DFT results

r²SCAN predicts that hexagonal diamond Si (P63/mmc) has a calculated min. direct gap of 1.313 eV. When Si (Fd-3m) is measured, the smallest direct gap is 3.4 eV (298 K, at Γ).

rev-vdW-DF2 gives Ga3B3N4Sb2 (P3m1) a D_calc of 5.048 g cm⁻³, a nearest-neighbor distance averaged over all atoms of 1.960 Å, a lattice parameter a of 2.933 Å, a c-axis length of 23.90 Å and a d_avg (Sb site to first-shell neighbours) of 3.127 Å.

LDA gives MgGeO3 (P4mm) a ΔHf of -2.25 eV atom⁻¹. As measured, MgGeO3 (phase not stated) has a formation enthalpy of -1208.3 kJ/mol, or -2.5046 eV/atom (298 K).

GFN1-xTB (tight binding) predicts that ordered In0.25Ga0.5Al0.25P (Pm) (uniaxially strained by +1% along [001]) has a strain-induced change in total energy of 0.669 meV per atom and a tension-positive uniaxial stress of 0.959 GPa.

PBEsol gives O3-KCrS2 (-2.4% (0001) biaxial strain) a largest atomic spin magnetic moment of 2.709 μ_B, a strain-induced change in total energy of 10.40 meV per atom and a ⟨σ∥⟩ (tension positive) of -3.413 GPa. In the lab, unstrained KCrS2 (R-3m) shows an ordered moment of 3.04 μB (for Cr, by neutron scattering).

optB88-vdW predicts that HfSnTe4 (P-3m1) has an atomic volume of 33.4 Å^3/atom.

PBE predicts that BaAg2ZrTe4 (Cmm2) (uniaxially strained by +3% along [100]) has a lattice parameter a of 9.083 Å, a b lattice parameter of 10.60 Å, a c-axis length of 5.944 Å, a D_calc of 5.538 g cm⁻³, a nearest-neighbor distance averaged over all atoms of 2.853 Å and a shortest center-to-vertex distance in the Zr coordination polyhedron of 2.732 Å.

PBEsol gives α-Sn2P2O7 (P21/c) (-1.5% (001) biaxial strain) a lattice parameter a of 5.126 Å, a b lattice parameter of 9.563 Å, a c-axis length of 7.278 Å, a D_calc of 4.207 g cm⁻³, a nearest-neighbor distance averaged over all atoms of 1.636 Å and a shortest center-to-vertex distance in the O coordination polyhedron of 1.520 Å. Measurements on unstrained Sn2P2O7 (amorphous) find a density of 4.009 g/cm³ (289.6 K, amorphous powder).

PBE predicts that GaB2AsSb2 (P3m1) has a ΔHf of 0.34 eV atom⁻¹.

PBE+D3(BJ) gives ZrSiTe (P4/nmm) (+1% biaxial strain in the (100) plane, other dimensions held) a strain-induced change in total energy of 2.561 meV per atom and a ⟨σ∥⟩ (tension positive) of 1.974 GPa.

rev-vdW-DF2 predicts that LiGa3 (Pm-3m) has a bulk modulus B of 47 GPa.

LDA predicts that Se (Pm-3m) has an electronic DOS in a window of about ±0.2 eV centered on the Fermi energy of 0.485 states/eV per atom and an average vF of 16.16 10⁵ m/s.